Simulation summary

Compound, Space group, System, Functional, Result, experiment
RuOS, Cmmm, -, DFT-PBE, ρ_calc 5.979 g/cm3; nearest-neighbor distance averaged over all atoms 2.105 Å; a-axis length 6.346 Å; lattice parameter b 7.814 Å; lattice constant c 3.341 Å; mean first-shell distance at the Ru site 2.099 Å, -
rock-salt LiCl, -, -1.6% [001] uniaxial strain, DFT-PBEsol, ρ_calc 2.190 g/cm3; nearest-neighbor distance averaged over all atoms 2.490 Å; shortest Cl nearest-neighbour distance 2.490 Å; maximum first-shell bond length around chlorine 2.541 Å; average Poisson strain 0.407 %, "unstrained LiCl (cubic, Fm-3m): density = 2.07 g/cm³ (298 K)"
YAs3O8, Cm, -, DFT-PBEsol, ρ_calc 5.573 g/cm3; nearest-neighbor distance averaged over all atoms 1.874 Å; a-axis length 13.56 Å; lattice parameter b 3.730 Å; lattice constant c 5.208 Å; lattice angle β of the conventional cell 91.99 deg, -
ZrCrMnOs, "I4̄m2, tetragonal", -, DFT-PBE, ρ_calc 10.95 g/cm3; nearest-neighbor distance averaged over all atoms 2.675 Å; a-axis length 4.378 Å; lattice constant c 6.147 Å; mean Cr-site bond distance (CN = 8) 2.675 Å, -
Pd₂AuAg, "Pmm2, orthorhombic", -, DFT-PBEsol, ρ_calc 13.75 g/cm3; nearest-neighbor distance averaged over all atoms 2.786 Å; a-axis length 2.787 Å; lattice parameter b 4.637 Å; lattice constant c 4.837 Å; mean Pd-site bond distance (CN = 12) 2.806 Å, -
NbTe₄, "P4/mcc, tetragonal", -, DFT-PBEsol, ρ_calc 7.012 g/cm3; nearest-neighbor distance averaged over all atoms 2.867 Å; a-axis length 6.497 Å; lattice constant c 6.770 Å; mean Nb-site bond distance (CN = 8) 2.867 Å, a = 6.494 Å (powder X-ray diffraction)
Zn₂HfSiO₆, "R3, rhombohedral", -, DFT-PBEsol, ρ_calc 7.106 g/cm3; nearest-neighbor distance averaged over all atoms 1.873 Å; a-axis length 5.091 Å; lattice constant c 13.53 Å; mean Hf-site bond distance (CN = 6) 2.081 Å, -
PdCo₂, "P3̄m1, trigonal", -, DFT-PBEsol, ρ_calc 10.35 g/cm3; nearest-neighbor distance averaged over all atoms 2.457 Å; a-axis length 2.587 Å; lattice constant c 6.210 Å; mean Pd-site bond distance (CN = 12) 2.611 Å, -
InGa₂N₃, "R3, rhombohedral", -, DFT-PBEsol, ρ_calc 6.472 g/cm3; nearest-neighbor distance averaged over all atoms 1.975 Å; a-axis length 5.716 Å; lattice constant c 16.12 Å; mean N-site bond distance (CN = 4) 2.022 Å, -
AuAgSn₂, "Pmma, orthorhombic", -, DFT-PBEsol, ρ_calc 10.01 g/cm3; nearest-neighbor distance averaged over all atoms 2.817 Å; a-axis length 5.555 Å; lattice parameter b 4.389 Å; lattice constant c 7.378 Å; mean Ag-site bond distance (CN = 8) 2.838 Å, -
Ag2GaVTe4, I-4, -, DFT (LDA), ρ_calc 6.195 g/cm3; nearest-neighbor distance averaged over all atoms 2.603 Å; a-axis length 6.129 Å; lattice constant c 12.09 Å; mean V-site bond distance (CN = 4) 2.563 Å, -
WP, "P6₃mc, hexagonal", -, DFT-PBEsol, ρ_calc 11.24 g/cm3; nearest-neighbor distance averaged over all atoms 2.390 Å; a-axis length 2.998 Å; lattice constant c 8.148 Å; mean P-site bond distance (CN = 4) 2.399 Å, "WP (MnP-type, Pnma): density = 12.3 g/cm³"
HfVN₂, "P3m1, trigonal", -, DFT-PBE, ρ_calc 10.35 g/cm3; nearest-neighbor distance averaged over all atoms 2.155 Å; a-axis length 3.126 Å; lattice constant c 14.64 Å; mean V-site bond distance (CN = 6) 2.140 Å, -
Ti4CN3, Pm-3m, -1% uniaxial strain along [110], DFT-PBEsol, ρ_calc 5.436 g/cm3; nearest-neighbor distance averaged over all atoms 2.105 Å; shortest C nearest-neighbour distance 2.105 Å; maximum first-shell bond length around carbon 2.116 Å; average Poisson strain 0.234 %, -
B₅NP₂As₂, "R3m, rhombohedral", -, DFT-PBE, ρ_calc 4.029 g/cm3; nearest-neighbor distance averaged over all atoms 1.882 Å; a-axis length 3.203 Å; lattice constant c 38.94 Å; mean first-shell distance at the B site 1.949 Å, -
Y2O3, R-3, at 2 GPa, DFT-PBEsol, ρ_calc 5.032 g/cm3; nearest-neighbor distance averaged over all atoms 2.206 Å; shortest interatomic distance involving Y 2.194 Å, "Y2O3 (cubic, Ia-3) at ambient pressure: density = 5.03 g/cm³ (theoretical density)"